Simulation summary

Compound  Space group  Case  Functional  Bulk modulus [GPa]  experiment
Mg2ScPd3  P4/mmm, no. 123  -  PET-OMat-S (machine-learned potential)  95  -
PtRhNi  P3m1, no. 156  -  SevenNet-0 (machine-learned potential)  235  -
Nb2WMo5  Imm2  -  MACE-MPA-0 (machine-learned potential)  290  -
BaMoBiO6  P312, no. 149  -  PET-OMat-S (machine-learned potential)  71  -
LiHfCoGe  F-43m, no. 216  lattice fixed to that of LiHfIrGe  PBEsol  83  -
TaZrSe2  P6_3/mmc, no. 194  -  SevenNet-l3i5 (machine-learned potential)  104  -
Pb3MgSe4  R-3m, no. 166  -  PET-OMAD-S (machine-learned potential)  51  -
AgCd2GaTe4  I-42m, no. 121  -  MACE-MPA-0 (machine-learned potential)  34  -
PdAuSn2  P-3m1, no. 164  at 2 GPa  PBEsol  118  -
Zn2In2S2Se3  P-3m1, no. 164  -  r²SCAN+D3(BJ)  41  -
SiGe9  I-4m2, no. 119  -  MACE-MPA-0 (machine-learned potential)  75  -
Ti2CdCl4  C2/m, no. 12  lattice fixed to that of Ti2CdBr4  PBEsol  7  -
rock-salt NbC  Fm-3m, no. 225  -  PBEsol  322  bulk modulus 300 GPa (room-temperature experiment of Brown et al. 1966)
MgCd5S4Te2  P3m1, no. 156  -  PBEsol  52  -
hexagonal WC  P-6m2  -  MACE-MPA-0 (machine-learned potential)  496  bulk modulus 384 GPa (WC type)
Ti3NiTe6  R-3, no. 148  -  PET-OMat-S (machine-learned potential)  52  -
Ti2Co4AgIr  P4/mmm, no. 123  -  MACE-MPA-0 (machine-learned potential)  206  -
NiMn2NbO6  P1  -  CHGNet 0.3.0 (machine-learned potential)  118  -
MgScAlTe4  I-4, no. 82  -  r2SCAN  25  -
Ta2Cu2C  R-3m, no. 166  -  SevenNet-l3i5 (machine-learned potential)  185  -
Cd2Zn2S3Se  P3m1, no. 156  -  PET-MAD-S 1.6 (machine-learned potential)  62  -
BeCd2SSe2  Imm2  -  PBEsol  63  -
IrPt5  C2/m, no. 12  at 16 GPa  r2SCAN  371  -
K2HgSiTe4  I-42m, no. 121  -  PBEsol  19  -
TiRh  Pmma, no. 51  -  PET-OMAD-S (machine-learned potential)  187  -
Cd3Hg3SSe5  P3m1  -  Stillinger-Weber (force field)  55  -
Ca2CoNi3  C2/m, no. 12  lattice fixed to that of Ca2CoPt3  PET-OMat-S (machine-learned potential)  43  -
ScSb  P63/mmc  started as NiAs type  vdW-DF2  56  ScSb (Fm-3m): bulk modulus 58 GPa (powder, synchrotron X-ray diffraction under pressure)
KInBiH  P3m1, no. 156  -  rev-vdW-DF2  19  -
Nb8Al  I4/mmm, no. 139  -  PBEsol  176  -
rock-salt InSb  -  at 1 GPa  PBEsol  62  InSb (zincblende, F-43m) at ambient pressure: bulk modulus 47.4 GPa
Sr2NaAuO4  P4/mmm, no. 123  -  PBEsol  92  -